## cubic Cr23C6 [Fm-3m, No. 225], Ge_{Cr} center (12-fold site), 1-in-23 replacement
HSE06 results
energy of substitution: -2.37 eV

## Ba2ZnSi2O7 [C2/c], H substituting for O (site 4 of 4), 1 in 14
r2SCAN+D3(BJ) results
calculated largest energy gap near the Fermi level: 3.283 eV
calculated highest occupied to lowest unoccupied eigenvalue gap: 1.137 eV

## CrVO4-type PVO4 [Cmcm]
EV93 results
remark: not the ground state
maximum local spin moment: 1.904 μ_B
expt.: ordered moment = 0.8 μB (for V, at 2 K, by neutron diffraction, on a powder)

## WPt5Cu4 [P4/mmm], (101) surface, 10.9 Å film
r2SCAN results
work function: 5.01 eV

## Ti2Nb2CN3 [P4mm], (110) surface, 8.7 Å film
r2SCAN+rVV10 results
density of states N(E) averaged over approximately EF ± 0.2 eV: 0.407 states/eV per atom

## tetragonal Ni7As2Te [I4/mmm, No. 139], (100)-oriented surface, film thickness 7.6 Å
r2SCAN+rVV10 results
work function: 4.79 eV

## rhombohedral Al8C3N4 [R-3m, No. 166], Ta_{Al} center (next to 3 C), 1-in-24 replacement
PBEsol results
energy of substitution: 0.85 eV

## cubic NbSi [P2_13, No. 198], H_{i}⁰ center, 32-atom supercell, Si-rich conditions
PBEsol results
ΔEf: -0.49 eV

## LaRh2CoGa4 [R-3m]
HSE06 results
density of states N(E) averaged over approximately EF ± 0.4 eV: 0.320 states/eV per atom

## rhombohedral Co4NiCu2 [R-3m, No. 166], (11-20)-oriented surface, film thickness 6.2 Å
PBEsol results
density of states N(E) averaged over approximately EF ± 0.2 eV: 0.978 states/eV per atom
spin polarisation of the electronic states near the Fermi level: -60.72 %
maximum local spin moment: 1.867 μ_B

## Sb2S3 [P-1], sheet, 2 layers
HSE06+D3 results
calculated minimum direct band gap: 3.140 eV
hole conductivity effective mass (directional harmonic mean): 1.830 m_e
expt.: bulk Sb2S3 (Pnma): smallest direct gap = 1.72 eV (single crystal, optical absorption)

## hexagonal Y3PtIn5 [P-62m, No. 189]
PBEsol results
density of states N(E) averaged over approximately EF ± 0.2 eV: 0.295 states/eV per atom
G_VRH: 49.95 GPa
Young's modulus (Voigt–Reuss–Hill average): 124.3 GPa
single-crystal elastic constant C11: 138.1 GPa
single-crystal elastic constant C12: 49.61 GPa
single-crystal elastic constant C13: 56.47 GPa

## tetragonal MgMnNi2N [P4/mmm, No. 123]
r2SCAN results
density of states N(E) averaged over approximately EF ± 0.4 eV: 0.569 states/eV per atom
spin polarisation of the electronic states near the Fermi level: -17.76 %
G_VRH: 73.31 GPa
Young's modulus (Voigt–Reuss–Hill average): 189.9 GPa
single-crystal elastic constant C11: 264.1 GPa
single-crystal elastic constant C12: 104.9 GPa

## hexagonal HfMoNi6 [P-6m2, No. 187], Co_{Ni} center (site 1 of 2), 1-in-18 replacement
r2SCAN results
energy of substitution: 0.38 eV

## MgNiP [P4/nmm], Ca substituting for Mg, 1 in 16
HSE06 results
energy of substitution: -0.29 eV

## Ba8Ca [I4/mmm]
r2SCAN results
enthalpy of formation: 0.04 eV per atom

## monoclinic ZrTiSe4 [P2/m, No. 10], C_{Se} center (next to 1 Ti and 2 Zr), 1-in-16 replacement
r2SCAN+rVV10 results
lattice parameter a: 6.010 Å
b: 3.653 Å
lattice parameter c: 6.322 Å
mean dopant–neighbour distance over the 3 closest atoms: 2.045 Å
change in cell volume per atom: -2.964 %

## AuCu4 [C2/m], neutral Cu vacancy, 30-atom cell
vdW-DF-cx results
density of states N(E) averaged over approximately EF ± 0.4 eV: 0.285 states/eV per atom

## trigonal NbMo3N4 [P3m1, No. 156]
HSE06 results
density of states N(E) averaged over approximately EF ± 0.4 eV: 0.277 states/eV per atom

## alpha-Sr2VO4 [I4/mmm, No. 139]
PBEsol results
enthalpy of formation: -2.87 eV per atom

## trigonal Y3PdZn3Ge2 [P31m, No. 157]
r2SCAN results
density of states N(E) averaged over approximately EF ± 0.4 eV: 0.357 states/eV per atom

## orthorhombic Ba2CdAsBi [Cmc2_1, No. 36], Ge_{As} center, 1-in-6 replacement
PBEsol results
energy of substitution: 1.50 eV

## trigonal TiSn3S8 [P3m1, No. 156], Va_{S}⁰ center (site 1 of 8), pure-element reservoirs, 48-atom supercell
HSE06+D3(BJ) results
remark: doubtful: it includes the strain energy of another functional's geometry
ΔEf: 2.42 eV

## orthorhombic CdZn4SeTe4 [Imm2, No. 44], (100)-oriented surface, film thickness 6.4 Å
HSEsol results
electron affinity χ: 3.39 eV